First-principles data

When BaGaSbS4 (space group No. 11) is calculated with HSE06, the high-frequency dielectric constant is 5.26, the refractive index is 2.29, the birefringence Δn is 0.151, the electronic zero-frequency reflectivity R(0) is 0.154 and the optical polarizability is 26.3 Å³ per formula unit.
We ran HSE06 on Tl3TaSe4 (space group No. 217) and found that its high-frequency dielectric constant is 7.09, its refractive index is 2.66, its birefringence Δn is 0.000, its electronic zero-frequency reflectivity R(0) is 0.206 and its optical polarizability is 39.0 Å³ per formula unit.
We ran HSE06 on SnH5C2PO3 (space group No. 9) and found that its high-frequency dielectric constant is 2.90, its refractive index is 1.70, its birefringence Δn is 0.052, its electronic zero-frequency reflectivity R(0) is 0.067 and its optical polarizability is 12.3 Å³ per formula unit.
We ran HSE06 on Ba2LaAg5S6 (space group C2/m) and found that its high-frequency dielectric constant is 5.98, its refractive index is 2.44, its birefringence Δn is 0.064, its electronic zero-frequency reflectivity R(0) is 0.176 and its optical polarizability is 50.0 Å³ per formula unit.
We ran HSE06 on SrCaCuO3 (space group No. 44) and found that its high-frequency dielectric constant is 4.19, its refractive index is 2.05, its birefringence Δn is 0.326, its electronic zero-frequency reflectivity R(0) is 0.118 and its optical polarizability is 9.95 Å³ per formula unit.
In experiments on Mg2SiO4 (Imma), the refractive index is 1.702 (β, polycrystal, at 589 nm, mean index, very fine-grained pseudo-isotropic sample). In experiments on Mg2SiO4 (forsterite, Pnma), the size of the birefringence is 0.035 (at 589 nm, gamma minus alpha). We ran r2SCAN on wadsleyite (Mg2SiO4) and found that its high-frequency dielectric constant is 2.87, its phonon contribution to the static permittivity is 4.75, its refractive index is 1.70, its birefringence Δn is 0.015, its electronic zero-frequency reflectivity R(0) is 0.067 and its optical polarizability is 6.17 Å³ per formula unit.
We ran HSE06 on SrCaMgSi2O7 (space group No. 4) and found that its high-frequency dielectric constant is 2.65, its refractive index is 1.63, its birefringence Δn is 0.012, its electronic zero-frequency reflectivity R(0) is 0.057 and its optical polarizability is 13.5 Å³ per formula unit.
We ran r2SCAN+U and HSE06 on SrMoO3 (space group P-1) and found that its high-frequency dielectric constant is 8.55, its phonon contribution to the static permittivity is 16.2, its refractive index is 2.92, its birefringence Δn is 0.976, its electronic zero-frequency reflectivity R(0) is 0.241 and its optical polarizability is 11.0 Å³ per formula unit.
When Ag3ZrF7 (space group No. 8) is calculated with r2SCAN, the high-frequency dielectric constant is 2.95, the refractive index is 1.72, the birefringence Δn is 0.035, the electronic zero-frequency reflectivity R(0) is 0.070, the optical polarizability is 15.0 Å³ per formula unit and the ωLO,max is 554 cm-1.
When YRuO4 (space group P21/c) is calculated with r2SCAN and HSE06, the high-frequency dielectric constant is 7.10, the phonon contribution to the static permittivity is 24.0, the refractive index is 2.66, the birefringence Δn is 0.291, the electronic zero-frequency reflectivity R(0) is 0.206 and the optical polarizability is 11.5 Å³ per formula unit.
We ran HSE06 on Ag2BiZnF8 (space group No. 10) and found that its high-frequency dielectric constant is 5.94, its refractive index is 2.44, its birefringence Δn is 1.911, its electronic zero-frequency reflectivity R(0) is 0.175 and its optical polarizability is 25.1 Å³ per formula unit.
When BaHfF6 (space group No. 67) is calculated with HSE06, the high-frequency dielectric constant is 2.33, the refractive index is 1.53, the birefringence Δn is 0.017, the electronic zero-frequency reflectivity R(0) is 0.043 and the optical polarizability is 8.70 Å³ per formula unit.
When PtAu2F8 (space group No. 2) is calculated with HSE06, the high-frequency dielectric constant is 4.28, the refractive index is 2.07, the birefringence Δn is 0.732, the electronic zero-frequency reflectivity R(0) is 0.121 and the optical polarizability is 18.9 Å³ per formula unit.
Measurements on LaPO4 (monazite, P21/c) find a refractive index of 1.787 (at 589 nm, middle principal value). When LaPO4 (space group P6222) is calculated with HSE06, the high-frequency dielectric constant is 2.67, the refractive index is 1.63, the birefringence Δn is 0.086, the electronic zero-frequency reflectivity R(0) is 0.058 and the optical polarizability is 8.35 Å³ per formula unit.
When GaAs3O9 (space group No. 9) is calculated with r2SCAN, the high-frequency dielectric constant is 3.13, the phonon contribution to the static permittivity is 4.19, the refractive index is 1.77, the birefringence Δn is 0.022, the electronic zero-frequency reflectivity R(0) is 0.077 and the optical polarizability is 17.2 Å³ per formula unit.
We ran HSE06 on SrCa2Te3 (space group No. 71) and found that its high-frequency dielectric constant is 5.60, its refractive index is 2.37, its birefringence Δn is 0.001, its electronic zero-frequency reflectivity R(0) is 0.165 and its optical polarizability is 29.2 Å³ per formula unit.
Measurements on GaO(OH) (Pnma) find a refractive index of 1.84 (orthorhombic, single value). When alpha-GaO(OH) (space group No. 62) is calculated with r2SCAN, the high-frequency dielectric constant is 3.49, the phonon contribution to the static permittivity is 6.52, the refractive index is 1.87, the birefringence Δn is 0.008, the electronic zero-frequency reflectivity R(0) is 0.091 and the optical polarizability is 3.55 Å³ per formula unit.
When monoclinic double perovskite Sr2HoSbO6 is calculated with r2SCAN, the high-frequency dielectric constant is 3.71, the phonon contribution to the static permittivity is 13.0, the refractive index is 1.93, the birefringence Δn is 0.009, the electronic zero-frequency reflectivity R(0) is 0.100 and the optical polarizability is 15.8 Å³ per formula unit.
When NaZnPO4 (space group No. 14) is calculated with HSE06, the high-frequency dielectric constant is 2.33, the refractive index is 1.53, the birefringence Δn is 0.008, the electronic zero-frequency reflectivity R(0) is 0.043 and the optical polarizability is 7.00 Å³ per formula unit.
When Sn2O3 (space group No. 12) is calculated with HSE06, the high-frequency dielectric constant is 5.03, the refractive index is 2.24, the birefringence Δn is 0.568, the electronic zero-frequency reflectivity R(0) is 0.147 and the optical polarizability is 10.7 Å³ per formula unit.
When Cs2TcF6 (space group P-3m1) is calculated with r2SCAN and HSE06, the high-frequency dielectric constant is 2.33, the phonon contribution to the static permittivity is 3.77, the refractive index is 1.53, the birefringence Δn is 0.030, the electronic zero-frequency reflectivity R(0) is 0.043 and the optical polarizability is 12.4 Å³ per formula unit.
We ran r2SCAN on Na3LiWO5 (space group P-1) and found that its high-frequency dielectric constant is 3.21, its phonon contribution to the static permittivity is 7.41, its refractive index is 1.79, its birefringence Δn is 0.085, its electronic zero-frequency reflectivity R(0) is 0.080 and its optical polarizability is 11.5 Å³ per formula unit.
Experimentally, ZnSiO3 (amorphous) has a refractive index of 1.65 (at 589 nm). We ran HSE06 on ZnSiO3 (space group No. 72) and found that its high-frequency dielectric constant is 2.69, its refractive index is 1.64, its birefringence Δn is 0.079, its electronic zero-frequency reflectivity R(0) is 0.059 and its optical polarizability is 5.32 Å³ per formula unit.
We ran HSE06 on Ca2PdO4 (space group No. 55) and found that its high-frequency dielectric constant is 5.17, its refractive index is 2.27, its birefringence Δn is 0.557, its electronic zero-frequency reflectivity R(0) is 0.151 and its optical polarizability is 12.1 Å³ per formula unit.
We ran HSE06 on α-MnMoO4-type CrVO4 (space group C2/m) and found that its high-frequency dielectric constant is 4.70, its refractive index is 2.17, its birefringence Δn is 0.014, its electronic zero-frequency reflectivity R(0) is 0.136 and its optical polarizability is 9.31 Å³ per formula unit.
When KNaC2 (space group No. 62) is calculated with r2SCAN, the high-frequency dielectric constant is 2.68, the phonon contribution to the static permittivity is 3.90, the refractive index is 1.64, the birefringence Δn is 0.143, the electronic zero-frequency reflectivity R(0) is 0.058 and the optical polarizability is 6.55 Å³ per formula unit.
When KMo2O2Cl7 (space group No. 15) is calculated with HSE06, the high-frequency dielectric constant is 3.02, the refractive index is 1.74, the birefringence Δn is 0.161, the electronic zero-frequency reflectivity R(0) is 0.073 and the optical polarizability is 28.7 Å³ per formula unit.
Experimentally, Sr2SiO4 (P21/c) has a refractive index of 1.7275 (at 589 nm, least principal value, immersion). When beta-Sr2SiO4 (space group No. 14) is calculated with HSE06, the high-frequency dielectric constant is 2.97, the refractive index is 1.72, the birefringence Δn is 0.027, the electronic zero-frequency reflectivity R(0) is 0.071 and the optical polarizability is 9.27 Å³ per formula unit.
We ran r2SCAN on X1-Nd2SiO5 and found that its high-frequency dielectric constant is 3.62, its phonon contribution to the static permittivity is 9.09, its refractive index is 1.90, its birefringence Δn is 0.054, its electronic zero-frequency reflectivity R(0) is 0.097 and its optical polarizability is 12.3 Å³ per formula unit.
When GdLuO3 (space group No. 62) is calculated with r2SCAN and HSE06, the high-frequency dielectric constant is 4.02, the refractive index is 2.01, the birefringence Δn is 0.056, the electronic zero-frequency reflectivity R(0) is 0.112, the optical polarizability is 8.23 Å³ per formula unit and the ωLO,max is 644 cm-1.
We ran r2SCAN+U and HSE06 on FeRhTeO6 (space group No. 102) and found that its high-frequency dielectric constant is 5.64, its phonon contribution to the static permittivity is 7.12, its refractive index is 2.38, its birefringence Δn is 0.223, its electronic zero-frequency reflectivity R(0) is 0.166 and its optical polarizability is 14.2 Å³ per formula unit.
We ran r2SCAN on Cs2BeF4 (space group No. 62) and found that its high-frequency dielectric constant is 2.18, its phonon contribution to the static permittivity is 4.54, its refractive index is 1.48, its birefringence Δn is 0.001, its electronic zero-frequency reflectivity R(0) is 0.037 and its optical polarizability is 8.99 Å³ per formula unit.